ZnPbSe2 [P3m1, trigonal] / rev-vdW-DF2 / harmonic mean of the directional hole effective masses 0.540 m0
PtFe3 [P4/mmm] / DFT (PBEsol) / volume per atom 12 Å³ per atom [measured: PtFe3 (Pm-3m): volume = 14.49 Å³/atom (diffraction)]
HfGe2Si3N8 [Pm, monoclinic] / DFT (PBE) / calculated bandgap 2.7 eV
ordered Ga0.5Al0.5N [P3m1, trigonal] / WC / harmonic mean of the directional hole effective masses 0.656 m0
Ni2CuAl [P3m1], on the lattice of Ni2CuSn / r2SCAN meta-GGA / density of states within about 0.4 eV of the Fermi energy 0.651 states/eV per atom
SnSeTe [P63mc, hexagonal] / vdW-DF-C09 / volume per atom 28 Å³ per atom
BaS (barium sulphide) [P63/mmc, hexagonal], started as NiAs type / DFT (PBEsol) / density 4.390 g cm⁻³ / nearest-neighbor distance averaged over all atoms 3.180 Å / lattice parameter along the a axis 4.383 Å / c lattice constant 7.703 Å / d_min(Ba–any atom) 3.180 Å [measured: BaS (Fm-3m): density = 4.36 g/cm³]
LiSbSe2, sheet, +2% biaxial strain in its plane / revTPSS / ionization potential (IP) 4.8 eV
Al2In2YN5 [Cm, monoclinic] / DFT (PBE) / density 5.242 g cm⁻³ / nearest-neighbor distance averaged over all atoms 1.998 Å / lattice parameter along the a axis 11.40 Å / unit-cell parameter b 3.398 Å / c lattice constant 8.419 Å / β (conventional cell) 120.8 degrees
ordered VGe0.5Sn0.5 [P3m1, trigonal] / DFT (PBE) / density 6.225 g cm⁻³ / nearest-neighbor distance averaged over all atoms 2.565 Å / lattice parameter along the a axis 3.062 Å / c lattice constant 9.631 Å / average distance from the V site to its first coordination shell 2.497 Å
Ca2KRbF6 [Fm-3m, cubic], +3% uniaxial strain along [001] / r2SCAN meta-GGA / volume per atom 18 Å³ per atom
CoSi (cobalt monosilicide) [Fm-3m, cubic] / r2SCAN meta-GGA (remark: doubtful: it includes the strain energy of another functional's geometry) / total-energy difference E − E_Pmmn 610.1 meV per atom